Q: What does HISS give for In2SnSb (R3m, No. 160)?
A: The DOS within ~0.2 eV of E_F is 0.373 states/eV per atom and the average v_F is 9.077 10⁵ m/s.

Q: What does r²SCAN give for CaAlLaGa (F-43m, No. 216) (on the lattice of CaMgLaGa)?
A: The DOS within ~0.2 eV of E_F is 0.664 states/eV per atom, the average v_F is 5.209 10⁵ m/s, the intraband plasma frequency ω_p (isotropic average) is 4.500 eV and the (ρλ)_avg over directions is 15.17 10⁻¹⁶ Ω m².

Task: estimate the WC result for FeCo4Ge3 (P4/mmm, No. 123).
Answer: DOS within ~0.2 eV of E_F 0.882 states/eV per atom, spin polarization near the Fermi level -47.18 % and largest single-site spin moment (m_max) 2.780 Bohr magnetons

Task: estimate the LDA result for Mg2Pt6C (Fm-3m).
Answer: DOS within ~0.2 eV of E_F 0.131 states/eV per atom

Q: What does GGA-PBEsol give for MgSn2 (C2/m, No. 12) (on the lattice of InSn2)?
A: The DOS within ~0.2 eV of E_F is 0.553 states/eV per atom, the average v_F is 9.588 10⁵ m/s, the intraband plasma frequency ω_p (isotropic average) is 8.861 eV and the (ρλ)_avg over directions is 7.974 10⁻¹⁶ Ω m².

Task: estimate the HSE result for BaAuO2 (P63/mmc, No. 194).
Answer: DOS within ~0.2 eV of E_F 1.412 states/eV per atom

Q: What does r²SCAN give for Dy2Ni2Te (P-6m2, No. 187)?
A: The DOS within ~0.2 eV of E_F is 2.580 states/eV per atom, the spin polarization near the Fermi level is -81.47 % and the largest single-site spin moment (m_max) is 4.629 Bohr magnetons.

Task: estimate the optB88-vdW result for beta-Sn (I41/amd, No. 141) (+1.5% uniaxial strain along [100], other dimensions held).
Answer: DOS within ~0.2 eV of E_F 0.555 states/eV per atom, average v_F 11.45 10⁵ m/s, strain energy per atom 1.413 meV/atom and longitudinal stress in uniaxial tension (+) or compression (−) 0.862 GPa

Experimentally, Ni (Fm-3m) has an ordered moment of 0.62 μB (for Ni, neutron scattering).
Q: What does LDA give for hcp Ni (P63/mmc, No. 194)?
A: The DOS within ~0.2 eV of E_F is 1.975 states/eV per atom, the average v_F is 2.013 10⁵ m/s, the spin polarization near the Fermi level is -82.13 % and the largest single-site spin moment (m_max) is 0.640 Bohr magnetons.

Task: estimate the WC result for CaCuP (P63/mmc, No. 194).
Answer: DOS within ~0.2 eV of E_F 0.145 states/eV per atom

Q: What does r2SCAN+D4 give for Ga3AlN3Sb (Cm) (-2.4% biaxial strain in the (001) plane)?
A: The DOS within ~0.2 eV of E_F is 0.041 states/eV per atom, the strain energy per atom is 9.640 meV/atom and the half-trace of the in-plane stress tensor (compression negative) is -4.584 GPa.

Q: What does LDA give for HfZrNb2Ge2 (I4mm)?
A: The DOS within ~0.2 eV of E_F is 0.476 states/eV per atom.

Q: What does OFR2 give for Ba3LaC4 (I4/mmm, No. 139) (remark: doubtful: a missing or small moment may come from starting with too little spin, or none)?
A: The DOS within ~0.2 eV of E_F is 0.999 states/eV per atom.

Q: What does mTASK give for Cu5In (C2/m, No. 12)?
A: The DOS within ~0.2 eV of E_F is 0.273 states/eV per atom.

Task: estimate the r²SCAN result for ZrCuSn (P63mc) (+1% biaxial strain in the (0001) plane).
Answer: DOS within ~0.2 eV of E_F 0.325 states/eV per atom, strain energy per atom 2.589 meV/atom and half-trace of the in-plane stress tensor (compression negative) 2.272 GPa

Task: estimate the r²SCAN result for Sc3Sb2Se (Immm, No. 71) (-3.6% uniaxial strain along [100], other dimensions held).
Answer: DOS within ~0.2 eV of E_F 0.347 states/eV per atom, strain energy per atom 13.31 meV/atom and longitudinal stress in uniaxial tension (+) or compression (−) -5.193 GPa